Simulation summary

Compound  Space group  System  Functional  Result  lab value
CdS  P3121  -  SevenNet-l3i5 (machine-learned potential)  volume 23 Å³/atom  CdS (F-43m): volume 24.81 Å³/atom (diffraction)
ordered IrIn$_{0.5}$Ga$_{0.5}$  P4/mmm, #123  -  r2SCAN  lattice constant a 2.995 Å; lattice constant c 6.820 Å; density 15.44 g/cm³; mean distance to the nearest neighbour 2.664 Å  -
AlGa$_{4}$N$_{4}$As  I$\bar{4}$m2, #119  at 5 GPa  PBEsol  lowest optical phonon at the zone centre (negative if imaginary) 65.91 cm⁻¹  -
calcite-type magnesium carbonate  -  -1.5% (0001) biaxial strain  HSE06@PBE  computed band gap 7.1 eV  -
Lu2SiSe  P4/mmm  -  PBEsol  bulk modulus 82 GPa  -
RhIrSr$_{2}$N$_{2}$  Pmmm, #47  -  LDA  volume 18 Å³/atom  -
Al$_{4}$Au$_{4}$Sc$_{2}$YLa  C2/m, #12  -  r²SCAN+SOC  density of states within about 0.4 eV of the Fermi level 0.464 states/eV per atom  -
RhLa$_{2}$Ge  Amm2, #38  -  PBEsol  lattice constant a 4.226 Å; lattice constant b 4.345 Å; lattice constant c 10.60 Å; density 7.736 g/cm³; mean distance to the nearest neighbour 2.804 Å  -